LaTaO4 (space group P-4m2) by rSCAN => calculated band gap 2.4 eV
tetragonal Pb2SnS3 (space group I4/mmm), -1.5% strain applied along the [001] axis by SCAN (remark: doubtful: the gap is so narrow that the bands may be crossed or inverted) => calculated band gap 0.1 eV
trigonal NbTaS4 (space group P-3m1), uniaxial ε_[1-100] = +2.4%, ε⊥ = 0 by PBE+D3(BJ) => calculated band gap 0.0 eV
monoclinic In3PAsBi (space group Pm) by LDA => calculated band gap 0.0 eV
trigonal Mg2Br3I (space group P3m1) by HSE06@PBE => calculated band gap 4.0 eV
orthorhombic In8Sb7As (space group Fmm2) by LAK => calculated band gap 0.3 eV
antifluorite diberyllium carbide by rSCAN => calculated band gap 1.4 eV
orthorhombic GeSiO4 (space group C222_1), biaxially strained by +1% in the (010) plane, cell otherwise fixed by HSE06+D3(BJ) => calculated band gap 6.3 eV
orthorhombic InBr (indium monobromide) (space group Cmcm), in the InI lattice by HSE06 => calculated band gap 1.8 eV; vs measured: unstrained InBr (Cmcm): band gap = 2.13 eV (single crystal, 2 K, wavelength-modulated absorption)
trigonal CdMgS2 (space group P3m1), -2% strain applied along the [11-20] axis by PBE0@PBE => calculated band gap 3.6 eV
monoclinic MnVTa2 (space group P2/m), -2% (001) biaxial strain by vdW-DF-cx => calculated band gap 0.0 eV
PtSnTe4, 2D sheet, biaxial strain ε∥ = +2.4% by HSE03 => calculated band gap 0.3 eV
MgCu2VO4 (space group P-6m2), -1% biaxial strain in the (0001) plane by PBE => calculated band gap 0.0 eV
monoclinic Ti3HfSi4 (space group Pm), -1.5% (001) biaxial strain by MS2 => calculated band gap 0.0 eV
cubic TiGe (space group F-43m) by PBEsol => calculated band gap 0.1 eV
rhombohedral Sn2Au3Ag3 (space group R-3m) by LDA (VWN) => calculated band gap 0.0 eV
monoclinic Ga2InScN4 (space group Pm), +1.5% strain applied along the [100] axis by HSE06 => calculated band gap 2.5 eV
spinel Ni2CoS4 (space group Fd-3m), at 12 GPa by PBE => calculated band gap 0.0 eV; vs measured: Ni2CoS4 (spinel, Fd-3m) at ambient pressure: band gap = 0 eV (metallic, no gap)
HfZrO4 (space group P-4m2) by PBEsol => calculated band gap 4.3 eV
tetragonal TiZrBa2O6 (space group P4mm), starting from the monoclinic Cm structure by GLLB-SC => calculated band gap 4.7 eV; vs measured: TiZrBa2O6 (alloy, Pm-3m): band gap = 3.3 eV (diffuse reflectance)
orthorhombic NiMnCoFe (space group Pmmm), uniaxial ε_[100] = +2%, ε⊥ = 0 by PBE => calculated band gap 0.0 eV
zabuyelite (dilithium carbonate), +1.6% (001) biaxial strain by HSE06@PBE => calculated band gap 7.2 eV; vs measured: unstrained Li2CO3 (C2/c): optical gap = 7.5 eV (roughly, between 7.1 and 7.6 eV by the onset's assumed shape, at 295 K, by reflection electron energy loss spectroscopy)
Al3P2Sb (space group P3m1) by GW (G₀W₀@LDA) => calculated band gap 0.7 eV
Pb3Hf2TiO9 (space group P4/mmm), at 8 GPa by r2SCANh => calculated band gap 2.8 eV